formula, symmetry, case, theory, remark, result, measured
Ga5P2As3, Imm2, -, PBEsol+D3, doubtful: it includes the strain energy of another functional's geometry, E_f -0.3 eV atom⁻¹, -
spinel zinc indate, -, -, PBE, -, GH 58.13 GPa; VRH Young's modulus 152.5 GPa; elastic stiffness coefficient c11 194.7 GPa; elastic stiffness coefficient c12 105.0 GPa; elastic stiffness coefficient c44 69.14 GPa; νH 0.312, -
YTeF, R-3m, -, optB88-vdW, -, computed widest gap in the density of states around EF 0.508 eV; computed HOMO-LUMO gap 0.508 eV, -
InGaS₂, -, "neutral S vacancy (V_{S}) (next to 3 Ga) in a sheet, 36-atom supercell", PBE, doubtful, electron affinity 4.9 eV, -
GeSb2Te4, R-3m, "neutral Te vacancy (next to 3 Ge and 3 Te), 28-atom cell", PBE, -, average DOS within approximately ±0.4 eV of the Fermi level 0.511 states/eV per atom, -
tetragonal Cd₂Al₅ (100), "I4/mmm, no. 139", 5.9 Å thick layer, PET-OMat-S (machine-learned potential), -, γ_surf 0.6 J/m², -
15R-zinc sulfide (11-20), -, 3.8 Å thick layer, HSE06+D4, -, computed band gap Eg 4.1 eV, ZnS (phase not stated): band gap 3.8 eV (n-type)
orthorhombic WSeTe, "Pnma, no. 62", "2D sheet, 2-layer stack", HSE06@PBE, -, computed band gap Eg 1.4 eV, -
Al4SiO8, C2/m, "(001) surface, 22.3 Å film", LDA, doubtful: it includes the strain energy of another functional's geometry, γ_surf 2.4 J/m², -
Tl2As2SnS6, P-3, "neutral S-on-Tl antisite, 33-atom cell", HSE06@PBE, doubtful, computed widest gap in the density of states around EF 0.970 eV, "undoped Tl2As2SnS6 (P-3): band gap 1.68 eV (powder, diffuse reflectance)"
rhombohedral BiSbSeTe₂, "R3m, no. 160", "2D sheet, 1 ML", PBE+D3(BJ), doubtful, ionization energy 5.1 eV, -
rhombohedral ScGaO₃, "R-3, no. 148", -, PBEsol, doubtful: the cell and its end members may not have kept one structure, "E_mix (ref. Sc₂O₃ and Ga₂O₃, both R-3) 32.76 meV atom⁻¹", -
trigonal Zn₂SSe (11-20), "P3m1, no. 156", 5.8 Å thick layer, PBEsol, -, mean NN distance 2.299 Å; slab thickness d between the centres of the outermost atoms 4.296 Å; minimum interatomic distance 2.239 Å, -
SnGe5, Imm2, "(010) surface, 18.5 Å film, hydrogen-capped", PBEsol, -, nucleus-to-nucleus film thickness excluding hydrogen atoms 16.55 Å; minimum pair distance r_min (H atoms omitted) 2.445 Å, -
orthorhombic TaIrS₄, "Pmn2₁, no. 31", "2D sheet, 1 ML", PBE+D3(BJ), -, energy of cleavage 0.5 J/m², -
TlBiTe2, R-3m, "(11-20) surface, 6.7 Å film", PBE, -, vacuum work function 4.3 eV, -